| formula | symmetry | functional | remark | result | experimental value |
|---|---|---|---|---|---|
| NbTa₂TiO₈ | Pmm2, #25 | r2SCAN meta-GGA | doubtful: it includes the strain energy of another functional's geometry | formation energy -2.76 eV/atom | - |
| orthorhombic GeS | Pnma | rVV10 | - | lattice constant a 10.80 Å; lattice constant b 3.721 Å; lattice constant c 4.430 Å | a = 10.481, b = 3.646, c = 4.299 Å (diffraction, on the paper's own axes) |